Calculated properties

Within vdW-DF2, silicon diphosphate (space group Pa-3) is found to have a calculated band-gap energy of 5.16 eV.
Within LAK, zinc-blende boron monophosphide is found to have a B_0 of 167 GPa. When it is measured, the bulk modulus is 173 GPa.
Within HSE06, changed by as much as spin-orbit coupling changes the semilocal one, chalcopyrite zinc tin diphosphide (based on the r2SCAN crystal structure) is found to have a calculated band-gap energy of 1.66 eV. Experimentally, it has a band gap of 1.45 eV (chalcopyrite, 300 K, direct, undoped).
Within B3LYP, orthorhombic YF3 (space group Pnma) is found to have a cell volume per atom of 12.9 Å^3/atom. Measurements on it find a volume of 11.96 Å³/atom (diffraction).
C15 TaV2 (space group Fd-3m) was studied in RPBE, where its formation energy equals -0.11 eV/atom.
delafossite LaCuO2 (space group R-3m) was studied in vdW-DF3-opt2, where its lattice parameter a equals 3.837 Å and its cell parameter along the c axis equals 16.952 Å. In the lab, it shows a = 3.83, c = 17.1 Å (diffraction).
Within r2SCAN-L, rock-salt PbSe (space group Fm-3m) is found to have a lattice parameter a of 6.195 Å. As measured, it has a = 6.124 Å (298 K).
tetragonal sodium tetrathiophosphate (space group P-421c) was studied in r2SCAN-L (remark: without LO-TO splitting), where its highest Γ-point phonon frequency equals 546 cm^-1. As measured, Na3PS4 (P-421c) has a highest zone-centre phonon of 570 cm⁻¹ (powder, 100 K, Raman).
Within B3LYP, LiNiPO4 (space group Pnma) is found to have a top Γ-point phonon frequency ν_max with the long-range dipole-dipole (LO-TO) correction of 1170 cm^-1.
orthorhombic palladium disulfide was studied in HSE, where its formation energy equals -0.40 eV/atom. Experiment gives it a formation enthalpy of -78 kJ/mol (give or take 0.044, at 298 K).
Within r2SCAN0, rock-salt iron monoxide (at the r2SCAN+U geometry) is found to have a calculated band-gap energy of 3.35 eV.
Within RPBE, SnP2S6 (space group R3) is found to have a lattice parameter a of 6.261 Å and a cell parameter along the c axis of 24.957 Å. Experiment gives SnP2S6 (R3) a = 5.999, c = 19.424 Å (layered rhombohedral R3, hexagonal setting).